compound & symmetry & system & theory & result & experiment \\
\hline
hexagonal boron nitride & - & -1.2% uniaxial deformation along [1$\bar{1}$00] & LDA & calculated smallest valence-to-conduction band gap at the same k-point 3.460 eV & BN (hexagonal layered, P63/mmc): smallest direct gap = 6.36 eV (film, 300 K, photocurrent excitation spectroscopy) \\
rhombohedral niobium(IV) selenide & R3m & - & HSE06+D3(BJ) & calculated bandgap 0.00 eV & NbSe2 (P63/mmc): band gap = 0 eV (a metal, no gap) \\
trigonal CuBaTeO$_{6}$ & P312 & - & PBEsol & V/N 14.6 Å^3/atom & - \\
Sr2ScFe3O9 & P-3m1 & - & PBEsol+DMFT & largest persistent d-electron local moment in the paramagnet 4.015 μB; instantaneous d-shell moment (maximum over sites) 4.136 μB & - \\
CuAl2-type iron distannide & - & [100]–[001] shear strain: +4.5% & r2SCAN+SOC & calculated bandgap 0.00 eV & - \\
monoclinic CuBS$_{2}$ & P2$_{1}$ & +0.75% uniaxial deformation along [001] & HSE06 & distance from Cu to its farthest first-shell neighbor 2.824 angstrom; ⟨ε$_{⊥}$⟩ -0.194 % & - \\
S & Pnnm & - & r2SCANh & calculated smallest valence-to-conduction band gap at the same k-point 3.221 eV & - \\
SiF4 & C2/c & +2% biaxial strain in the (001) plane & vdW-DF-C09 & average electron effective mass 0.66 mₑ & - \\